Simulation summary

Compound; Space group; System; Functional; Remark; Computed energy band gap [eV]; experiment
Au2MgSrGe2; No. 164; (11-20)-oriented surface, t_film = 8.9 Å; HSE06; -; 0.0; -
AgO; No. 15; -; HSE06; doubtful; 0.8; AgO (P21/c): band gap 1.1 eV (upper end of a quoted experimental range)
Pt3S2Se2Te2; No. 8; -; OFR2; -; 0.0; -
WNb; No. 227; -; HSE06; -; 0.0; -
Si2CGe; Pmc21; -; mBEEF; -; 0.0; -
Pb6Se5Te; No. 12; -; r2SCAN; -; 0.7; -
Zr3SnSe6Te2; P1; -; rev-vdW-DF2; -; 0.0; -
BaCa2P2; P-3m1; (10-11) surface, 14.5 Å film; HSE06; -; 2.2; -